Calculated properties

Calculations on trigonal NaMgAu₂In₂ (P3̄m1) with hybrid DFT (HSE06) yield a heat of formation of -0.35 eV atom⁻¹.
Calculations on Ag2Al2STeSe2 (C2) (-0.5% biaxial strain in the (001) plane) with DFT (r2SCAN) yield an a of 12.34 Å, a unit-cell edge length b of 5.977 Å, a lattice parameter c of 6.092 Å, a ρ_calc of 4.874 g cm⁻³, a mean nearest-neighbor separation of 2.413 Å and a minimum first-shell distance around Ag of 2.545 Å.
Calculations on Li2CdSiSe2Te2 (C2) with DFT (PBEsol) yield a bulk elastic modulus of 33 GPa.
Calculations on cubic Nb₃In (Pm3̄n) with BLYP yield a density of states N(E) averaged over approximately EF ± 0.2 eV of 1.690 states/eV per atom.
With DFT (r2SCAN), we obtain for theta-Al₂O₃ (+0.8% uniaxial strain along [100]) a d_max from Al to its first coordination shell of 1.996 Å and an average strain perpendicular to the loading direction of -0.221 %.
Calculations on tetragonal YAu₅ (P4/mmm) with DFT (PBEsol) yield a softest optical mode frequency at q = 0 (negative if unstable) of 52.63 cm-1, a phonon-limited basal-plane resistivity at 300 K of 11.62 μΩ cm, a ρc (phonon-limited, 300 K) of 15.61 μΩ cm, an electron-phonon coupling strength λ of 0.365 and an electron mean free path (EMFP) at 300 K of 12.29 nm.
Calculations on rhombohedral Na₂Li₂CaP₂ (R3̄m) with DFT (PBEsol) yield a softest optical mode frequency at q = 0 (negative if unstable) of 130.7 cm-1.
With SevenNet-l3i5 (machine-learned potential), we obtain for rhombohedral Tl₂PbGeBr₆ (R3) a heat of formation of -0.88 eV atom⁻¹.
Calculations on rhombohedral Ga₄Al₃PAs₆ (R3m) (-1.5% uniaxial strain along [0001]) with DFT (r2SCAN) yield a volume of 22.2 Å³ per atom.
With DFT (PBEsol), we obtain for Ba3Sc2S6 (I4/mmm) (remark: doubtful) a static dielectric constant ε0 of 18.3.
With B1WC, we obtain for cubic double perovskite Cs₂InBiCl₆ a theoretical minimum direct energy gap of 1.629 eV.
Calculations on Mg2HfZrN4 (P2/m) (+3.6% biaxial strain in the (010) plane, other dimensions held) with PET-OMat-S (machine-learned potential) yield an E(ε) − E(0) of 38.16 meV per atom and a mean biaxial stress (tension positive) of 13.73 GPa.
With DFT (LDA), we obtain for rhombohedral GaAlNAs (R3m) a density of states N(E) averaged over approximately EF ± 0.2 eV of 0.155 states/eV per atom and a mean carrier speed at the Fermi energy of 5.109 10⁵ m/s.
With DFT (PBEsol), we obtain for CePdP (P63/mmc) a ρ_calc of 7.974 g cm⁻³, a mean nearest-neighbor separation of 2.624 Å, an a of 4.147 Å, a lattice parameter c of 7.758 Å and a mean bond length between the P site and its 3 nearest neighbours of 2.395 Å. Measurements on CePdP (P63/mmc) find a = 4.251, c = 7.81 Å.
Calculations on V2Co (I4/mcm) with DFT (r2SCAN) yield a ρ × λ parallel to the c axis of 10.46 10⁻¹⁶ Ω m².
With DFT (PBEsol), we obtain for tetragonal Fe₂SiGe (P4/mmm) a softest optical mode frequency at q = 0 (negative if unstable) of 195.3 cm-1.
Calculations on monoclinic Sr₄CdCuP₂As₂ (Pm) with DFT (LDA) yield a volume of 26.5 Å³ per atom.
With hybrid DFT (HSE06), we obtain for trigonal Ag₂SbGaO₄ (P3̄m1) a theoretical band gap Eg of 0.81 eV.
With WC, we obtain for orthorhombic Sr₂AuGe (Amm2) (remark: doubtful: it includes the strain energy of another functional's geometry) a heat of formation of -0.63 eV atom⁻¹.
Calculations on zinc blende AlAs (+0.75% biaxial strain in the (001) plane) with DFT (r2SCAN) yield a volume of 23.0 Å³ per atom. Experimentally, unstrained AlAs (F-43m) has a volume of 22.67 Å³/atom (diffraction).
Calculations on rhombohedral Hg₇S₂Se₂Te₃ (R3m) with DFT (r2SCAN) yield a softest optical mode frequency at q = 0 (negative if unstable) of 11.22 cm-1.
With PET-OMAD-S (machine-learned potential), we obtain for Ag2Al2SeS3 (C2) a transverse sound velocity vt of the polycrystalline aggregate of 2.055 km s⁻¹ and a Debye temperature (elastic) of 248.4 K.
With DFT (PBEsol), we obtain for rhombohedral LaYSeS (R3m) a volume of 23.7 Å³ per atom.
Calculations on cubic YCu₄Ag (F4̄3m) with hybrid DFT (HSE06) yield a volume of 15.4 Å³ per atom.